DFT results

SevenNet-0 (machine-learned potential) run on BaSrZr2O6 (barium strontium zirconium oxide) in #25 finished: lowest optical phonon at the zone centre (negative if imaginary) = 46.83 cm⁻¹
PBEsol run on double perovskite Ba2CoMoO6, +2% biaxial strain in the (001) plane finished: volume = 13.0 Å³ per atom [observed: unstrained Ba2CoMoO6 (Fm-3m): volume = 13.22 Å³/atom (diffraction)]
PET-OMat-S+D3(BJ) (machine-learned potential) run on Bi2Te2Se, two-dimensional crystal, +1% biaxial strain in its plane (remark: without LO-TO splitting) finished: top optical phonon = 160 cm⁻¹
HSE06@PBE run on ordered MoS0.5Se1.5 in #164, -0.8% biaxial strain in the (0001) plane finished: theoretical smallest direct gap = 2.017 eV
PBE run on Al3PAs2 in #156, on the lattice of Ga3PAs2 finished: hole mass (harmonic mean over directions) = 0.261 m_e, shear modulus (Hill average) = 42.12 GPa, Young's modulus (Hill average) = 105.4 GPa, elastic constant C11 = 134.3 GPa, elastic constant C12 = 42.83 GPa
PBE run on Ga2SbF in #166 (remark: without LO-TO splitting) finished: top optical phonon = 138 cm⁻¹
PBE+D3(BJ) run on LiOH in #129, +2% biaxial strain in the (001) plane, other dimensions held finished: theoretical band gap = 4.23 eV
HSE06 run on ordered Mg0.5Zn0.5O in #156 finished: theoretical band gap = 3.08 eV [observed: Mg0.5Zn0.5O (alloy, P63mc): band gap = 4.5 eV (film)]
PBE run on AgCdInSb2 (silver cadmium indium antimonide) in #36, +2% biaxial strain in the (001) plane, other dimensions held finished: density of states within about 0.2 eV of the Fermi level = 0.383 states/eV per atom, energy relative to the unstrained cell = 5.708 meV/atom, mean in-plane stress, positive in tension = 1.728 GPa
PET-OMat-S (machine-learned potential) run on Ti-Ta-Al compound TiTaAl4 in #22 (remark: without LO-TO splitting) finished: top optical phonon = 338 cm⁻¹
rev-vdW-DF2 run on TaMoSe4 (tantalum molybdenum selenide) in #187, +1.2% biaxial strain in the (0001) plane finished: density of states within about 0.2 eV of the Fermi level = 0.442 states/eV per atom, energy relative to the unstrained cell = 3.700 meV/atom, mean in-plane stress, positive in tension = 2.383 GPa
PBEsol run on B1 YS finished: volume = 20.3 Å³ per atom [observed: volume = 20.65 Å³/atom (diffraction)]
PBE run on KBiTi2Se6 (potassium bismuth titanium selenide) in #123, on the lattice of KBiHf2Se6 finished: mean distance to the nearest neighbour = 2.778 Å, mean distance from the Ti site to its 6 nearest neighbours = 2.634 Å
PBEsol run on ordered Sn0.5Si0.5O2 in #3 finished: shortest distance from Sn to its first shell of neighbours = 1.929 Å, longest distance from Sn to its first shell of neighbours = 1.952 Å
HSE06@PBE run on cubic CdF2 finished: theoretical band gap = 5.12 eV [observed: band gap = 8.0 eV (approximate value)]
r2SCAN+D4 run on In3GaTe2Se2 in #156 (remark: doubtful: it includes the strain energy of another functional's geometry) finished: energy of formation = -0.54 eV per atom
PBE run on Nb5N6 (niobium nitride) in #193, -1% biaxial strain in the (10-10) plane finished: lattice constant c = 10.30 Å, density = 7.506 g/cm³, mean distance to the nearest neighbour = 2.140 Å, shortest distance from N to its first shell of neighbours = 2.126 Å, longest distance from N to its first shell of neighbours = 2.199 Å, strain normal to the (10-10) plane = 0.694 % [observed: unstrained Nb5N6 (P63/mcm): a = 5.193, c = 10.38 Å (diffraction)]
PBEsol run on CdGa2O4 (cadmium gallium oxide) in #160, +1.5% shear strain between [1-100] and [0001] (remark: doubtful) finished: hole mass (harmonic mean over directions) = 2.250 m_e
PBEsol run on SiC in #187 finished: volume = 9.0 Å³ per atom [observed: SiC (R3m): volume = 10.33 Å³/atom (diffraction)]
PBE run on ordered AlP0.5As0.5 in #160, -1.5% uniaxial strain along [11-20] finished: theoretical band gap = 1.27 eV
PBEsol+U run on cubic PrO2, at 4 GPa finished: lowest optical phonon at the zone centre (negative if imaginary) = 268.6 cm⁻¹
revPBE+D3(BJ) run on GaIn6As5Sb2 in #160 finished: theoretical band gap = 0.00 eV
PBEsol run on Zn4SSeTe2 in #160 finished: theoretical band gap = 0.38 eV
r²SCAN run on PbBaZr2O6 (lead barium zirconium oxide) in #123, +1% uniaxial strain along [100] finished: lattice constant c = 8.347 Å, density = 7.022 g/cm³, mean distance to the nearest neighbour = 2.261 Å, shortest distance from Zr to its first shell of neighbours = 2.065 Å, longest distance from Zr to its first shell of neighbours = 2.113 Å, mean transverse strain = -0.219 %
GLLB-SC run on BaPb2As2O8 in #1, +2% biaxial strain in the (010) plane, other dimensions held finished: theoretical band gap = 5.49 eV
PET-OMAD-S (machine-learned potential) run on ZrNb3Si4 (zirconium niobium silicide) in #25 finished: lowest optical phonon at the zone centre (negative if imaginary) = 69.02 cm⁻¹
PBEsol run on ordered InAs0.75Sb0.25 in #8 finished: lattice constant a = 14.53 Å, lattice constant b = 4.384 Å, lattice constant c = 7.598 Å, density = 5.615 g/cm³, mean distance to the nearest neighbour = 2.654 Å, β of the conventional cell = 100.1 °
vdW-DF-C09 run on NiO (nickel oxide) in #123, on the lattice of SnO finished: net moment = 0.60 μB per atom
PBEsol run on ordered Ge1.5Si1.5N4 in #6, +2.25% biaxial strain in the (001) plane finished: lattice constant a = 7.998 Å, lattice constant b = 3.061 Å, lattice constant c = 7.768 Å, density = 4.200 g/cm³, mean distance to the nearest neighbour = 1.775 Å, shortest distance from Ge to its first shell of neighbours = 1.823 Å
PBEsol run on Pb2Si6CGe7 in P3m1, at 1 GPa finished: lattice constant a = 3.886 Å, lattice constant c = 26.36 Å, density = 5.314 g/cm³, mean distance to the nearest neighbour = 2.342 Å, shortest distance from C to its first shell of neighbours = 1.897 Å, longest distance from C to its first shell of neighbours = 1.897 Å
HSE06 run on YCd4SbO4 in #123, at 7.5 GPa finished: theoretical band gap = 1.03 eV
AM05 run on CoPd3Ni2Si3 (cobalt palladium nickel silicide) in #119 (remark: doubtful: it includes the strain energy of another functional's geometry) finished: energy of formation = -0.14 eV per atom